First-principles data

In3GaSe2S2 (space group P3m1), I substituting for S (site 1 of 2), 12.5% I by PBE+D3(BJ) → lattice constant a 3.918 Å, cell length c 16.48 Å, ⟨d⟩ from the doped site to its 3 NNs 2.996 Å, volumetric strain based on volume per atom 2.751 %
monoclinic AlGaO3 by PET-OMAD-S (machine-learned potential) → mixing energy relative to Ga2O3 and Al2O3 in the C2/m structure 24.74 meV/atom
TiGeO4 (space group Cmmm, no. 65), (010) surface plane, 16.3-Å-thick slab by revPBE → electron affinity 6.4 eV
wurtzite cadmium sulfide (space group P63mc, no. 186) by HSE06 hybrid DFT → calculated widest DOS gap near the Fermi level E_F 2.277 eV, calculated occupied-unoccupied gap 2.277 eV; vs experiment: band gap 2.42 eV (hexagonal)
PdPtSiGe (space group Pmc21) by DFT (PBE) → density of states N(E) averaged over approximately E_F ± 0.4 eV 0.272 states/eV per atom
η2-AlCu, neutral Cu(Al) (next to 5 Al and 6 Cu), 30-site supercell by DFT (PBE) → density of states N(E) averaged over approximately E_F ± 0.4 eV 0.221 states/eV per atom
CuZnO2, (110) film, about 8 Å thick ({110} on the underlying tetragonal axes) by HSE03 (remark: doubtful: this k-mesh is coarse for a metal) → electron affinity 4.7 eV
soda niter (sodium nitrate), F(O), dopant: F, 16.7% by DFT-LDA → total spin magnetic moment of the cell 1 Bohr magnetons, largest on-site spin moment 0.461 Bohr magnetons
In4TeSe2S (space group R3m, no. 160), neutral V(In) (site 3 of 4), 32-atom supercell, elemental reference states by PBE+D3(BJ) → defect formation enthalpy ΔH_f 2.5 eV
ordered Ge1.5Si1.5N4 (space group P-6, no. 174), O(N) (next to 1 Ge and 2 Si), 1 in every 24 substituted by DFT (PBE) → lattice constant a 7.959 Å, cell length c 3.016 Å, ⟨d⟩ from the doped site to its 3 NNs 1.900 Å, volumetric strain based on volume per atom 1.395 %
PtNiTe2 (space group P-3m1), (10-10) surface, 10.8 Å film by optB88-vdW (remark: doubtful: it includes the strain energy of another functional's geometry) → surface energy 0.7 J m-2
ordered Mg0.25Cd0.75O (space group Amm2, no. 38) by r2SCAN meta-GGA → average electron effective mass 0.18 m_e
WMo, (001) film, about 9 Å thick ({110} on the underlying cubic axes), with Ru for the outermost Mo by DFT (PBE) → E_vac − E_F 4.7 eV
Al12AgAu3 (space group Im-3m, no. 229) by WC (remark: doubtful: it includes the strain energy of another functional's geometry) → mixing energy relative to Al3Ag and Al3Au in the Pm-3m structure 1.823 meV/atom
LiC (space group Immm, no. 71) by r2SCAN meta-GGA → calculated widest DOS gap near the Fermi level E_F 3.732 eV, calculated occupied-unoccupied gap 3.732 eV
wurtzite GaN (space group P63mc), P substituting for N, 1 in 18 by r2SCAN meta-GGA (remark: doubtful: it includes the strain energy of another functional's geometry) → energy of substitution 2.2 eV
K2Sb2Al2O7 (space group P-3m1, no. 164), Sn(Sb), 1 in every 4 substituted by r2SCAN meta-GGA → total spin magnetic moment of the cell 1 Bohr magnetons, largest on-site spin moment 0.105 Bohr magnetons
Ba2HF3 (space group R3m), (11-20) surface, 4.4 Å film by PBE0@PBE → E_vac − E_VBM 5.5 eV
MnCoPtNi (space group Pmm2) by SevenNet-l3i5 (machine-learned potential) → mean atomic volume 13 Å^3/atom
4H-tin disulfide (space group P63mc, no. 186), sheet, 1L nanosheet by DFT-LDA → E_vac − E_VBM 6.9 eV; vs experiment: SnS2 (P-3m1): ionisation energy 6.44 eV (single crystal, 300 K, slight surface contamination, possible band bending, XPS)
ordered WS0.25Se1.75 (space group P3m1, no. 156), neutral V(Se) (site 2 of 7), 36-site supercell by PBE+D3(BJ) → calculated widest DOS gap near the Fermi level E_F 0.298 eV, calculated occupied-unoccupied gap 0.241 eV
PdNiGe (space group P4/nmm, no. 129) by DFT (PBE) → density of states N(E) averaged over approximately E_F ± 0.4 eV 0.227 states/eV per atom
ordered PtSe0.5Te1.5 (space group Cm, no. 8), (010) surface plane, 4.0-Å-thick slab by DFT (PBE) → density of states N(E) averaged over approximately E_F ± 0.2 eV 0.671 states/eV per atom
rocksalt gadolinium monosulfide, (110) surface plane, 5.9-Å-thick slab by SevenNet-l3i5 (machine-learned potential) (remark: not the ground state) → surface energy 1.0 J m-2
ordered Ta0.75Nb0.25 (space group Fm-3m, no. 225), W(Ta) (next to 4 Nb and 4 Ta), 1 in every 24 substituted by optB88-vdW → density of states N(E) averaged over approximately E_F ± 0.4 eV 1.290 states/eV per atom
HfSnSe4 (space group P-3m1, no. 164), Te(Se) (next to 3 Hf), 1 in every 16 substituted by DFT-LDA (remark: doubtful: it includes the strain energy of another functional's geometry) → energy of substitution 0.8 eV
Hf4Al2CN (space group P-3m1), (11-20) surface, 8.0 Å film by DFT (PBEsol) → avg. NN distance r_NN 2.307 Å, vertical distance between the film's topmost and bottommost nuclei 6.395 Å, separation of the closest pair of atoms 2.077 Å
B2 ruthenium aluminide, (110) surface plane, 4.2-Å-thick slab by r2SCAN meta-GGA (remark: doubtful: it includes the strain energy of another functional's geometry) → surface energy 2.6 J m-2
ilmenite-type nickel titanate by r2SCAN meta-GGA → net spin moment 0.4 μB per atom; vs experiment: saturation moment per atom 0.446 μB (in a saturating field, 1.5 K, pulsed-field magnetisation)
AgAl3, (11-20) film, around 10 angstroms thick, outermost silver swapped out for mercury by r2SCAN meta-GGA → E_vac − E_F 4.3 eV
lanthanum lutetium oxide (space group P3m1, no. 156), (11-20) surface plane, 5.6-Å-thick slab by HSE06@PBE → E_vac − E_VBM 5.4 eV
NiFe (space group R-3m, no. 166) by DFT (PBEsol) → density of states N(E) averaged over approximately E_F ± 0.4 eV 1.018 states/eV per atom, spin polarisation in the vicinity of the Fermi level -45.26 %, largest on-site spin moment 2.501 Bohr magnetons; vs experiment: Fe0.5Ni0.5 (alloy, Fm-3m): ordered moment 2.54 μB (single crystal, for Fe, 300 K, disordered, neutron scattering)